First-principles data

CuSO4 (I-4, No. 82), on the lattice of AgSO4; PBEsol; largest spin moment on one atom 0.617 μB [observed: unstrained CuSO4 (Pnma): ordered moment = 0.83 μB (for Cu, 4.2 K)]
Ta2VO6 (P42/mnm); EV93 (remark: not the ground state); largest spin moment on one atom 2.426 μB; median energy of the optical transitions 1.498 eV
Cr4AgHgSe8 (F-43m, No. 216), spins parallel; TM; largest spin moment on one atom 2.953 μB
PuIn2 (Cmmm, No. 65), +0.75% biaxial strain in the (100) plane; HSEsol (remark: not the ground state; doubtful: the result may have an error that comes from the set-up or the analysis); largest spin moment on one atom 5.008 μB
WV2O6 (P42/mnm, No. 136); HSE06; largest spin moment on one atom 1.627 μB [observed: ordered moment = 0.9 μB (for V, neutron powder diffraction)]
NiB2O4 (C2/c, No. 15), spins parallel; SOGGA; largest spin moment on one atom 1.587 μB
Mn2GeCl6 (C2/m, No. 12), on the lattice of Mn2GeBr6; r2SCAN; largest spin moment on one atom 4.547 μB
ordered FeI2.5Br0.5 (Cm, No. 8); r2SCAN; largest spin moment on one atom 3.856 μB
V2MoSe6 (P-6m2), -1% uniaxial strain along [11-20]; r2SCAN+rVV10; largest spin moment on one atom 1.119 μB; energy relative to the unstrained cell 0.976 meV/atom; uniaxial stress, positive in tension -1.429 GPa
BaLaNiSbO6 (Cm), at 8 GPa; PBEsol+U; largest spin moment on one atom 1.718 μB
AgCrP2S6 (P2/c, No. 13), +1.2% uniaxial strain along [001]; rev-vdW-DF2 (remark: not the ground state); largest spin moment on one atom 2.815 μB; energy relative to the unstrained cell 0.756 meV/atom; uniaxial stress, positive in tension 1.085 GPa
V3Se2Te4 (P-6m2, No. 187); LDA; largest spin moment on one atom 0.832 μB
MnAlSn (P4/nmm, No. 129), spins 90° spiral; LDA; largest spin moment on one atom 1.517 μB; energy relative to the parallel start 63.54 meV per Mn atom
HfFeCu4 (F-43m, No. 216); HSE06; largest spin moment on one atom 3.036 μB
RhSeSO8 (Cm, No. 8), at 2 GPa; r2SCAN+D3(BJ); largest spin moment on one atom 0.572 μB
AmO2 (I41/amd, No. 141); AM05+U; largest spin moment on one atom 5.405 μB